[LDA] ZrTiN2 (R-3m), (10-10) surface, 4.5 Å film: avg. NN distance rNN = 1.981 Å, slab thickness d between the centres of the outermost atoms = 3.370 Å, min. internuclear distance = 1.881 Å
[PBEsol] Fe3Co2, (0001) film, about 8 Å thick ({111} on the underlying cubic axes), with Pd for the outermost Co: DOS near EF (about ±0.2 eV) = 1.005 states/eV per atom, spin polarization around the Fermi energy = -77.80 %, maximum spin magnetic moment on a single atom = 2.873 Bohr magnetons
[rVV10] Nb2W2MoS10 (Cm, #8), sheet, 1 ML: energy of cleavage = 0.5 J/m2
[WC] TiPtSeS2Te, sheet (remark: doubtful: it includes the strain energy of another functional's geometry): alloy formation energy referenced to the corresponding TiPtSe3Te and TiPtS3Te sheets = -16.22 meV/atom
[PBE+D3(BJ)] Y2GeI2 (R-3m, #166): ΔEf = -1.5 eV per atom
[PBE+U] Cu2O (Pn-3m), (111) surface, 7.3 Å film: electron affinity χ = 4.2 eV [experiment: Cu2O (cuprite, Pn-3m): electron affinity 3.2 eV]
[PBE] Ni2Au3Al3 (P4mm, #99), (110) facet, d_slab = 6.9 Å: vacuum work function = 4.6 eV
[HSE06] ordered In0.5Ga0.5S0.5Se0.5 (P-6m2, #187), neutral missing S atom, 32-atom host supercell (remark: doubtful): calculated maximum gap around the Fermi energy = 0.641 eV